| Crystal | Symmetry | Case | lab value | Theory | Remark | Result |
|---|---|---|---|---|---|---|
| Al2AgCuSe4 | I-4 | under biaxial strain of +2% in the (001) plane, other dimensions fixed | - | GGA-PBEsol | - | calculated lowest direct band-gap energy E_dir 0.732 eV |
| B3 AgBr | - | +0.5% isotropic strain within the (001) plane | unstrained AgBr (Fm-3m): hole mass = 0.79 m_e (single crystal, polaron mass; one of two values from band anisotropy, cyclotron resonance) | r²SCAN | - | hole conductivity effective mass (directional harmonic mean) 0.649 m_e; E_strained − E_unstrained 0.036 meV atom⁻¹; direction-averaged in-plane stress σip (positive for tension) 0.031 GPa |
| LaLuAl2O6 | P4/mmm | at 4.5 GPa | - | PET-OMat-S (machine-learned potential) | - | average volume per atom 10.3 Å³ per atom |
| TiSi6C7 | R3m | +0.75% isotropic strain within the (0001) plane | - | GGA-PBEsol | - | calculated lowest direct band-gap energy E_dir 1.437 eV |
| Al5GaAs6 | Pmm2 | +2% strain along [010], no Poisson relaxation | - | GGA-PBEsol | - | effective mass of electrons 0.28 m_e |
| BP | P-6m2 | -1% biaxial strain in the (0001) plane | unstrained BP (F-43m): volume = 11.68 Å³/atom (diffraction) | LDA | - | average volume per atom 15.2 Å³ per atom |
| ordered Sn0.2Si0.8C | P3m1 | +0.75% isotropic strain within the (0001) plane | - | vdW-DF-C09 | - | hole conductivity effective mass (directional harmonic mean) 0.576 m_e |
| Ru6ZrSrSi4 | P6/mmm | - | - | revTPSS | doubtful: it includes the strain energy of another functional's geometry | E_form -0.46 eV atom⁻¹ |
| TlCe3 | Pm-3m | +2% isotropic strain within the (001) plane | - | r²SCAN | doubtful | average volume per atom 29.9 Å³ per atom |
| γ-Ni | - | P = 6 GPa | Ni (Fm-3m) at ambient pressure: volume = 10.94 Å³/atom (293 K, diffraction) | ADP (force field) | - | average volume per atom 10.6 Å³ per atom |
| NbTa2C3 | I4/mmm | - | - | LDA | doubtful: it includes the strain energy of another functional's geometry | E_form -0.67 eV atom⁻¹ |
| rock salt SrSe | Fm-3m | +2.4% axial strain in the [001] direction | unstrained SrSe (Fm-3m): smallest direct gap = 4.47 eV (single crystal, optical spectra) | GGA-PBEsol | - | calculated lowest direct band-gap energy E_dir 2.623 eV |
| hcp Cu | - | +1% isotropic strain within the (11-20) plane | unstrained Cu (Fm-3m): volume = 11.81 Å³/atom (diffraction) | GFN1-xTB (tight binding) | - | average volume per atom 14.1 Å³ per atom |
| Nb2Zr2HfN5 | I4mm | P = 5 GPa | - | MS2 | - | density of states within about 0.2 eV of the Fermi energy 0.337 states/eV per atom |
| TiZrSn2O6 | Pmm2 | +3% axial strain in the [010] direction | - | rev-vdW-DF2 | doubtful | hole conductivity effective mass (directional harmonic mean) 0.515 m_e |
| ordered ZrS0.5Se1.5 | P-3m1 | ordered, space group P-3m1, 25% unlike pairs | - | GFN1-xTB (tight binding) | doubtful: it relaxed to a cell whose proportions differ from the given one's by over 8% | Voigt–Reuss–Hill shear modulus 16.19 GPa; Young's modulus E in the Hill approximation 42.98 GPa; highest phonon frequency at q = 0 for the cell used in the calculation 254.8 1/cm; ΔE relative to the P3m1 configuration -0.203 meV atom⁻¹ |
| Pb4NiTb | Cmcm | - | - | GGA-PBE | - | a-axis length 4.332 Å; cell length b 21.85 Å; lattice constant c 6.740 Å |
| TiNb3Ru4 | P4/mmm | -3.6% biaxial strain in the (001) plane | - | GGA-PBE | - | density of states within about 0.2 eV of the Fermi energy 1.026 states/eV per atom; E_strained − E_unstrained 8.660 meV atom⁻¹; direction-averaged in-plane stress σip (positive for tension) -2.384 GPa |
| Hf2PbBaO6 | I4mm | - | - | LDA | - | effective mass of electrons 0.41 m_e |
| NbTiBa2O6 | P4/mmm | - | - | SevenNet-0 (machine-learned potential) | without LO-TO splitting | highest phonon wavenumber at q = 0 (without LO–TO splitting) 461 1/cm |
| HgP4 | P21/c | - | - | AM05 | doubtful: it includes the strain energy of another functional's geometry | E_form 0.03 eV atom⁻¹ |
| ordered Na0.5Li0.5O | P3m1 | - | - | PBE+D3(BJ)-ATM | - | E_form -1.24 eV atom⁻¹ |
| WTiAg2S6 | R3 | - | - | MACE-MPA-0 (machine-learned potential) | without LO-TO splitting | highest phonon wavenumber at q = 0 (without LO–TO splitting) 414 1/cm |
| Cd3STe2 | I-4m2 | +2% biaxial strain in the (100) plane | - | PET-OMAD-S (machine-learned potential) | - | E_strained − E_unstrained 5.604 meV atom⁻¹; direction-averaged in-plane stress σip (positive for tension) 1.438 GPa |